BaMgScF7 (Amm2)
functional: r2SCAN
volume: 13.6 Å³/atom

V2O5 (Cmcm)
functional: r²SCAN+rVV10
volume: 11.0 Å³/atom
experimental value: V2O5 (Pmmn): volume = 12.65 Å³/atom (diffraction)

BaAc3 (I4/mmm)
functional: r2SCAN
volume: 48.5 Å³/atom

metaboric acid (P21)
functional: r²SCAN+rVV10
volume: 6.8 Å³/atom
experimental value: HBO2 (P21/c): volume = 8.87 Å³/atom (diffraction)

RbCu3S2 (C2/m)
functional: r²SCAN+rVV10
volume: 18.2 Å³/atom

Sc3C2Cl (P-3m1)
functional: r2SCAN
volume: 15.0 Å³/atom

CuAs3 (Im-3m)
functional: r2SCAN
volume: 17.8 Å³/atom

RbB2F7 (C2)
functional: r²SCAN+rVV10
volume: 13.7 Å³/atom

Sc2TcPt (P4/mmm)
functional: r2SCAN
volume: 17.2 Å³/atom

low-cristobalite gallium(III) phosphate
functional: r²SCAN+rVV10
volume: 13.2 Å³/atom
experimental value: volume = 13.89 Å³/atom (diffraction)

NiAlSi (Pnma)
functional: r2SCAN
volume: 13.3 Å³/atom

CaPb2TeO6 (R-3)
functional: r2SCAN
volume: 14.4 Å³/atom

Sn2Nb2O7 (I41)
functional: r2SCAN
volume: 13.9 Å³/atom

SbO(OH) (Cmc21)
functional: r²SCAN+D4
volume: 14.6 Å³/atom

cadmium silicon diphosphide (I-42d)
functional: r2SCAN
volume: 21.2 Å³/atom

AgZr2N2I2 (R-3m)
functional: r²SCAN+rVV10
volume: 20.1 Å³/atom

FrAcHf2O6 (Pmn21)
functional: r2SCAN
volume: 14.9 Å³/atom

half-Heusler HfRuSb
functional: r²SCAN+rVV10
volume: 20.5 Å³/atom

LiBaLuF6 (P312)
functional: r2SCAN
volume: 16.3 Å³/atom

RhSi (Pnma)
functional: r²SCAN+rVV10
volume: 13.6 Å³/atom
experimental value: RhSi (P21/c): volume = 13.04 Å³/atom (diffraction)

Sr2PbWO6 (P21/c)
functional: r2SCAN
volume: 15.0 Å³/atom

NaSiBO4 (R3c)
functional: r²SCAN+rVV10
volume: 13.3 Å³/atom
experimental value: NaSiBO4 (P63): volume = 10.25 Å³/atom (diffraction)

Sr2As (I4/mmm)
functional: r²SCAN+rVV10
volume: 32.3 Å³/atom

NaAlSi2 (I-42d)
functional: r2SCAN
volume: 20.2 Å³/atom

CaPd2Al3 (P6/mmm)
functional: PBE
volume: 18.2 Å³/atom

KCoTiO4 (P21/m)
functional: r²SCAN+rVV10
volume: 12.9 Å³/atom

SnSb2Te (R3m)
functional: r2SCAN
volume: 33.2 Å³/atom

CuPH (P4/nmm)
functional: PBEsol
volume: 13.1 Å³/atom

HgSnF6 (R-3)
functional: r²SCAN+rVV10
volume: 14.5 Å³/atom

Li3IrAl4 (R3m)
functional: r2SCAN
volume: 14.5 Å³/atom

hexagonal hafnium diboride
functional: r2SCAN
volume: 9.9 Å³/atom
experimental value: volume = 9.90 Å³/atom (diffraction)

Rb2AgRhI6 (P-3m1)
functional: r²SCAN+rVV10
volume: 37.9 Å³/atom